Q: What does DFT-HSE06 give for monoclinic Cs2Ag3I2Br3 (C2/m, #12)?
A: The crystallographic density Dx is 4.739 g/cm^3, the mean nearest-neighbour (NN) spacing is 2.941 Å, the unit-cell parameter a is 16.30 Å, the unit cell dimension b is 4.896 Å, the unit-cell edge length c is 10.74 Å and the lattice angle β of the conventional cell is 117.7 °.

Q: What does r2SCAN+D3(BJ)-ATM+SOC give for trigonal PtCu5Al4 (P3m1, #156) (under biaxial strain of -3.6% in the (0001) plane) (remark: doubtful)?
A: The N(E) within ~0.2 eV of EF is 0.297 states/eV per atom.

Q: What does WC give for monoclinic AuSnSb (C2, #5)?
A: The calculated band gap is 0.0 eV.

Task: estimate the PET-OMAD-S (machine-learned potential) result for orthorhombic NiAl3 (Pmmm, #47) (under biaxial strain of -1.6% in the (001) plane).
Answer: energy difference ΔE with respect to the unstrained lattice 3.397 meV/atom and avg. in-plane stress (+ = tension) -2.324 GPa

Q: What does PET-OMAD-S (machine-learned potential) give for monoclinic Sc6YGaN8 (C2, #5)?
A: The bulk modulus B0 is 193 GPa.

Q: What does DFT-r2SCAN give for tetragonal Ru4IrPdGe2 (P-4m2, #115) (cell parameters taken from Fe4IrPdGe2)?
A: The calculated band gap is 0.0 eV.

Q: What does PET-MAD-S 1.6+D3(BJ) (machine-learned potential) give for GaSbO4 (P1)?
A: The volume per atom is 12 Å3/atom.

Task: estimate the DFT (LDA) result for hexagonal Mn3Pt (P6_3/mmc, #194).
Answer: formation energy from the elements -0.2 eV/atom

Task: estimate the DFT-HSE06 result for hexagonal BaRh2Sn (P6_3/mmc, #194) (under biaxial strain of -3% in the (10-10) plane).
Answer: calculated band gap 0.0 eV

Task: estimate the DFT (LDA) result for CeCoSi (P4/nmm).
Answer: magnetic moment per atom 0.3 Bohr magnetons per atom

Task: estimate the DFT-PBEsol result for tetragonal La2Y2In2O (I4/mmm, #139).
Answer: N(E) within ~0.2 eV of EF 0.688 states/eV per atom, G_Hill 32.27 GPa, Hill-averaged Young's modulus 83.07 GPa, elastic constant C11 123.1 GPa, elastic constant C12 48.31 GPa and elastic constant C13 35.69 GPa

Task: estimate the PET-OMat-S (machine-learned potential) result for tetragonal La2RhPdB2N2 (P-4m2, #115).
Answer: G_Hill 61.85 GPa, Hill-averaged Young's modulus 162.8 GPa, elastic constant C11 191.5 GPa, elastic constant C12 124.3 GPa, elastic constant C13 114.9 GPa and elastic constant C33 246.4 GPa

Task: estimate the WC+SOC result for cubic HfAl12 (Fm-3m, #225).
Answer: N(E) within ~0.4 eV of EF 0.433 states/eV per atom

Task: estimate the DFT-PBEsol result for D019 WIr3 (under biaxial strain of +1.6% in the (11-20) plane).
Answer: volume per atom 15 Å3/atom
In the lab, unstrained WIr3 (P63/mmc) shows a volume of 14.35 Å³/atom (diffraction).

Q: What does MACE-MPA-0 (machine-learned potential) give for orthorhombic Mn3Ga (Pmm2, #25)?
A: The volume per atom is 12 Å3/atom.

Task: estimate the vdW-DF result for cubic MgNbRuAl (F-43m, #216).
Answer: volume per atom 16 Å3/atom

Task: estimate the PBEsol+DMFT result for monoclinic CrTi2NbN4 (C2/m, #12).
Answer: calculated band gap 0.0 eV

Q: What does LMBJ give for tetragonal MgB2Se4 (I4/m, #87) (cell parameters taken from MgB2S4)?
A: The calculated band gap is 1.5 eV.

Task: estimate the WC result for SnTe (Pm-3m) (at 4 GPa).
Answer: volume per atom 26 Å3/atom
Measurements on SnTe (Fm-3m) at ambient pressure find a volume of 31.11 Å³/atom (diffraction).

Q: What does AM05 give for orthorhombic Li3La3Pd2PtSi3 (Imm2, #44) (remark: doubtful: the gap is so narrow that the bands may be inverted)?
A: The direction-averaged hole mass mh (harmonic mean) is 0.397 mₑ.

Task: estimate the DFT-r2SCAN result for orthorhombic Hf4Mn (Ibam, #72).
Answer: N(E) within ~0.2 eV of EF 1.026 states/eV per atom, spin polarisation near the Fermi level -2.68 % and largest local magnetic moment (spin contribution) 1.992 Bohr magnetons

Q: What does PET-OMAD-S (machine-learned potential) give for monoclinic SbAl7P2As6 (Pm, #6) (remark: without LO-TO splitting)?
A: The maximum zone-center phonon frequency (no LO-TO splitting) is 439 1/cm.

Q: What does SOGGA11 give for Sr2ZrTiO6 (C2/m)?
A: The average electron effective mass is 0.73 mₑ.

Task: estimate the B1WC result for monoclinic Cd3S2Te (Cm, #8) (Cm site ordering).
Answer: calculated band gap 1.4 eV